First-principles data

| compound | space group | case | expt. | method | remark | result |
|---|---|---|---|---|---|---|
| Cl₂Pb | - | 2D form | - | PBEsol | - | lattice constant a 4.289 Å; mean distance to the nearest neighbour 2.896 Å; height between the outermost atoms 3.005 Å; shortest distance from Cl to its first shell of neighbours 2.896 Å; longest distance from Cl to its first shell of neighbours 2.896 Å |
| Au3Zn | Pm-3m | - | - | r2SCAN | - | density of states within about 0.2 eV of the Fermi level 0.302 states/eV per atom; mean Fermi velocity 10.65 10⁵ m/s |
| α-GeSe | Pnma | - | band gap = 1.16 eV (orthorhombic) | HSE06@PBE | - | calculated band gap 1.1 eV |
| hexagonal Ni₂Sn | P6₃/mmc | - | - | LDA | - | lowest optical phonon at the zone centre (negative if imaginary) 64.63 cm⁻¹ |
| monoclinic AlO₃Sc | Cm | - | AlO3Sc (Pnma): volume = 9.30 Å³/atom (283 K, diffraction) | rigid-ion Morse (force field) | - | volume 11 Å³/atom |
| w-BN | P63mc | -1.5% uniaxial strain along [0001] | - | LDA | - | mean transverse strain 0.092 % |
| cubic CFe₃W₃ | Fd3̄m | - | - | PBE | - | net magnetic moment 0.1 μB/atom |
| Mg3ZnO4 | Imm2 | +2% uniaxial strain along [100] | - | PBE | - | calculated smallest direct gap 2.701 eV |
| L10 FePd | - | - | ordered moment = 3.01 μB (for Fe, extrapolated from room temperature to 0 K, by neutron diffraction) | LDA | - | density of states within about 0.2 eV of the Fermi level 0.722 states/eV per atom; mean Fermi velocity 4.476 10⁵ m/s; spin polarisation near the Fermi level -63.21 %; largest spin moment on one atom 2.916 μB |
| orthorhombic LaO₃V | Imma | fixed YVO₃ cell | unstrained LaO3V (Pnma): optical gap = 1.1 eV (at an unstated temperature) | PBEsol | - | calculated band gap 0.0 eV |
| BrLiO₄ | - | 2D form | - | HSE06 | - | calculated band gap 5.4 eV |
| CuRh2O4 | Fd-3m | -0.75% uniaxial strain along [110] | - | PBEsol | doubtful | mean transverse strain 0.296 % |